cadmium manganese sulfide (CdMnS<sub>2</sub>) (Cm, no. 8), -1% isotropic strain within the (100) plane by SCAN → magnetic moment per atom 0.00 Bohr magnetons per atom
intermetallic FeRh<sub>4</sub>AuGa<sub>2</sub> (P4/mmm, no. 123), -1.5% isotropic strain within the (001) plane by LDA → density of states N(E) averaged over approximately E<sub>F</sub> ± 0.2 eV 0.732 states/eV per atom, spin polarisation of the electronic states near the Fermi level 14.54 %, maximum spin magnetic moment on a single atom 2.886 μ_B, magnetocrystalline anisotropy K per atom (K > 0 for an easy axis) 0.120 meV per atom, magnetocrystalline anisotropy energy per unit volume (positive values favor an easy axis) 1.435 MJ/m³, m<sub>L</sub> (most magnetic element) 0.075 μ_B
Lu<sub>2</sub>SbO<sub>2</sub> (I4/mmm, no. 139) by PBEsol → ΔE<sub>f</sub> -2.71 eV per atom
intermetallic MoPt<sub>4</sub> (I4/m, no. 87) by r²SCAN → density of states N(E) averaged over approximately E<sub>F</sub> ± 0.2 eV 0.882 states/eV per atom
intermetallic Ti<sub>2</sub>TaFe (P4/mmm, no. 123) by MACE-MPA-0 (machine-learned potential) → lowest optical phonon frequency at Γ (imaginary shown as negative) 123.5 cm-1
intermetallic Hf<sub>5</sub>Hg<sub>4</sub>Al (P4/mmm, no. 123) by PBEsol+SOC → density of states N(E) averaged over approximately E<sub>F</sub> ± 0.2 eV 0.823 states/eV per atom
intermetallic Ni<sub>3</sub>In<sub>2</sub>Bi (P6/mmm, no. 191), P6/mmm ordering, 33% unlike pairs by HSE06 (remark: doubtful: it includes the strain energy of another functional's geometry) → ΔE<sub>f</sub> -0.16 eV per atom
Pb<sub>2</sub>OPo (P4/nmm, no. 129) by BEEF-vdW → lowest optical phonon frequency at Γ (imaginary shown as negative) -79.00 cm-1
NiZrGeAs (P4/nmm, no. 129), at 8 gigapascals by PBEsol → a 3.656 Å, cell parameter along the c axis 8.944 Å, ρ 8.265 g/cm³, average distance from each atom to its closest neighbor 2.503 Å, minimum distance from Zr to its nearest neighbors 2.720 Å, maximum first-shell bond length around zirconium 2.961 Å
nickel germanide (NiGe) (C2/m, no. 12) by BEEF-vdW → density of states N(E) averaged over approximately E<sub>F</sub> ± 0.2 eV 0.389 states/eV per atom
Sn2TaSe4Te2 (P3m1) by TM (remark: doubtful: it includes the strain energy of another functional's geometry) → ΔE<sub>f</sub> -0.25 eV per atom
europium carbide (EuC<sub>2</sub>) (C2/c, no. 15) by AM05+U → magnetic moment per atom 2.32 Bohr magnetons per atom [observed: EuC2 (I4/mmm): saturation moment per atom = 2.333 μB (magnetization)]